{"compound": "CuAl", "space_group": "No. 187", "system": "-1.5% [0001] uniaxial strain", "method": "LDA", "remark": "without LO-TO splitting", "highest phonon wavenumber at q = 0 (without LO–TO splitting) [cm⁻¹]": 333}
{"compound": "AlTaO4", "space_group": "No. 65", "method": "PBE", "formation enthalpy [eV per atom]": -2.92}
{"compound": "Pb2HfRuO6", "space_group": "No. 99", "method": "MACE-MPA-0 (machine-learned potential)", "lowest optical-branch frequency at the BZ center (negative for an imaginary mode) [cm⁻¹]": -27.03}
{"compound": "Au2AgSn", "space_group": "No. 225", "method": "PBEsol", "atomic volume [Å³/atom]": 18.7}
{"compound": "ordered Cd0.875Hg0.125S", "space_group": "No. 8", "method": "HSE06@PBE", "calculated smallest valence-to-conduction band gap at the same k-point [eV]": 1.885}
{"compound": "marcasite-type FeSe2", "method": "LDA", "remark": "doubtful; without LO-TO splitting", "highest phonon wavenumber at q = 0 (without LO–TO splitting) [cm⁻¹]": 334}
{"compound": "Hf3Ti2NbN6", "space_group": "No. 38", "system": "+1.5% [100] uniaxial strain", "method": "PBEsol", "unit-cell parameter a [Å]": 4.473, "cell length b [Å]": 4.397, "c lattice constant [Å]": 13.19, "ρ [g/cm3]": 10.34, "avg. NN distance r_NN [Å]": 2.142, "minimum first-shell distance around Ti [Å]": 2.133}
{"compound": "ordered W0.75Mo0.25S2", "space_group": "No. 187", "system": "ε_biax = +1.2% in the (0001) plane", "method": "PET-OMat-S+D3(BJ) (machine-learned potential)", "atomic volume [Å³/atom]": 17.9}
{"compound": "ordered PbSe0.25Te0.75", "space_group": "No. 156", "method": "PET-OMAD-S (machine-learned potential)", "remark": "doubtful", "formation enthalpy [eV per atom]": -0.26}
{"compound": "TiRu3Al6", "space_group": "No. 38", "system": "ε_biax = +2% in the (010) plane", "method": "r2SCAN", "DOS near E_F (about ±0.2 eV) [states/eV per atom]": 0.361, "E_strain [meV per atom]": 11.09, "average in-plane stress (tensile positive) [GPa]": 5.965}
{"compound": "VS2", "system": "ultrathin sheet, ΔL/L_0 = +3% along the in-plane direction orthogonal to a shortest lattice vector, other dimensions clamped", "method": "PBEsol", "remark": "without LO-TO splitting", "highest phonon wavenumber at q = 0 (without LO–TO splitting) [cm⁻¹]": 440}
{"compound": "W2MoO9", "space_group": "P4/mmm", "system": "at 5 GPa", "method": "PBE", "DOS near E_F (about ±0.4 eV) [states/eV per atom]": 0.096}
{"compound": "ZrGe3O8", "space_group": "No. 21", "system": "ε_biax = -2% in the (100) plane", "method": "PBEsol", "hole conductivity effective mass (directional harmonic mean) [m0]": 2.342, "E_strain [meV per atom]": 7.299, "average in-plane stress (tensile positive) [GPa]": -4.925}
{"compound": "ordered GaTe0.5Se0.25S0.25", "space_group": "No. 156", "system": "ε_biax = -1.2% in the (0001) plane", "method": "PET-MAD-S 1.6+D3(BJ) (machine-learned potential)", "atomic volume [Å³/atom]": 26.0}
{"compound": "Ba3Zr2S7", "space_group": "I4/mmm", "method": "PBEsol", "hole conductivity effective mass (directional harmonic mean) [m0]": 0.764}
{"compound": "LaCuOSe", "space_group": "P4/nmm", "system": "-2.4% biaxial strain in the (001) plane", "method": "MACE-MPA-0+D3(BJ) (machine-learned potential)", "atomic volume [Å³/atom]": 17.3, "experiment": "unstrained LaCuOSe (P4/nmm): volume 18.19 Å³/atom (diffraction)"}
{"compound": "DyFe6Al6", "space_group": "No. 71", "method": "PBE", "unit-cell parameter a [Å]": 4.986, "cell length b [Å]": 8.502, "c lattice constant [Å]": 8.629}
{"compound": "cubic Laves phase CaAl2", "method": "r2SCAN", "DOS near E_F (about ±0.2 eV) [states/eV per atom]": 0.409, "m.p. [K]": 1437, "experiment": "melting point 1353 K"}
{"compound": "InAlO3", "space_group": "No. 194", "method": "PBE0", "calculated smallest valence-to-conduction band gap at the same k-point [eV]": 4.817}
{"compound": "CrNbAs2Cl2", "space_group": "No. 187", "method": "rev-vdW-DF2", "atomic volume [Å³/atom]": 18.9}
{"compound": "ScAuSi", "space_group": "No. 187", "system": "ε_biax = -1% in the (0001) plane", "method": "r2SCAN", "atomic volume [Å³/atom]": 17.5, "experiment": "unstrained ScAuSi (P-6m2): volume 17.42 Å³/atom (diffraction)"}
{"compound": "elpasolite Cs2LiLaCl6", "system": "applied [001]–[110] shear of +0.75%", "method": "PET-OMAD-S (machine-learned potential)", "E_strain [meV per atom]": -1.136, "shear stress σ_s [GPa]": -0.201}
{"compound": "La2Sb", "space_group": "No. 139", "system": "ε_biax = +2% in the (001) plane", "method": "PET-OMat-S (machine-learned potential)", "atomic volume [Å³/atom]": 33.8, "experiment": "unstrained La2Sb (I4/mmm): volume 32.32 Å³/atom (diffraction)"}
{"compound": "Ba2PbSn3O9", "space_group": "No. 123", "method": "PBE", "polycrystalline shear modulus in the Voigt-Reuss-Hill approximation [GPa]": 84.51, "Young's modulus (Voigt–Reuss–Hill average) [GPa]": 210.5, "C11 [GPa]": 250.9, "C12 [GPa]": 81.93, "C13 [GPa]": 79.86}